Calculated properties

Crystal	Symmetry	System	experiment	Functional	Remark	Result
Ta<sub>4</sub>N<sub>5</sub>	I4/m, no. 87	substitutional S impurity at the N site (5-fold site), site fraction 1/20	-	r2SCAN meta-GGA	-	substitution energy 2.57 eV
Al<sub>2</sub>Cu	P-3m1, no. 164	(11-20) surface plane, film 7.1 angstroms in thickness	-	EAM (force field)	-	surface energy 1.26 J/m²
ZnO	I4/mmm, no. 139	neutral missing Zn atom, biaxially strained by -0.8% in the (001) plane, supercell of 32 atoms, zinc-rich	-	DFT (PBEsol)	-	formation energy 3.76 eV
Li<sub>2</sub>SrHfGe<sub>2</sub>	P-62m, no. 189	neutral missing Sr atom, 36-atom host supercell, chemical potentials taken from the elemental phases	-	r2SCAN meta-GGA	doubtful: it includes the strain energy of another functional's geometry	formation energy 2.37 eV
SnSiGe<sub>2</sub>	R3m, no. 160	substitutional Ga impurity at the Sn site, site fraction 1/7	-	RPBE	-	density of states within about 0.4 eV of the Fermi level 0.115 states/eV per atom
TaMoSe<sub>4</sub>	P-6m2, no. 187	-	-	r²SCAN+D3(BJ)	-	density of states within about 0.4 eV of the Fermi level 0.340 states/eV per atom
Mg<sub>3</sub>Zn<sub>2</sub>O<sub>5</sub>	C2/m, no. 12	(100) surface plane, film 8.7 angstroms in thickness	-	rigid-ion Morse (force field)	-	surface energy 2.78 J/m²
Sr2HfZrO6	I4/m	Y substituting for Sr, 1 in 6	-	PET-OMat-S+D3(BJ) (machine-learned potential)	-	substitution energy 0.61 eV
TiPBr	-	neutral missing Br atom in a sheet, simulation box of 36 atoms	-	DFT (PBEsol)	doubtful	net spin moment of the cell 0.500 μB; largest spin moment on one atom 0.036 μB
L21 Co<sub>2</sub>MnGa	-	-	ordered moment 3 μB (L21, for Mn)	r2SCAN meta-GGA	-	density of states within about 0.4 eV of the Fermi level 0.663 states/eV per atom; spin polarisation near the Fermi level 15.30 %; largest spin moment on one atom 2.947 μB
B-type Sc<sub>2</sub>O<sub>3</sub>	-	(100) surface plane, film 10.8 angstroms in thickness	-	DFT (PBE)	doubtful: it includes the strain energy of another functional's geometry	surface energy 1.12 J/m²
NbW	Cmmm, no. 65	(100) surface plane, film 11.2 angstroms in thickness	-	DFT (PBEsol)	-	mean distance to the nearest neighbour 2.699 Å; distance between the film's outermost nuclei 9.547 Å; shortest distance between two atoms 2.622 Å
Ge<sub>5</sub>C	P-62m, no. 189	-	-	DFT (PBEsol)	-	density of states within about 0.4 eV of the Fermi level 0.085 states/eV per atom
WGeSi	Cmmm	(100) surface, 9.3 Å film	-	DFT (PBE)	-	density of states within about 0.2 eV of the Fermi level 0.592 states/eV per atom
BaTiO<sub>3</sub>	Amm2, no. 38	-	a = 3.99, b = 5.669, c = 5.682 Å (diffraction, on the paper's own axes)	DFT (PBE)	-	lattice constant a 3.982 Å; lattice constant b 5.807 Å; lattice constant c 5.859 Å
MgCuSn	F-43m, no. 216	(110) surface plane, film 4.4 angstroms in thickness	-	PET-MAD-S 1.6 (machine-learned potential)	-	surface energy 1.01 J/m²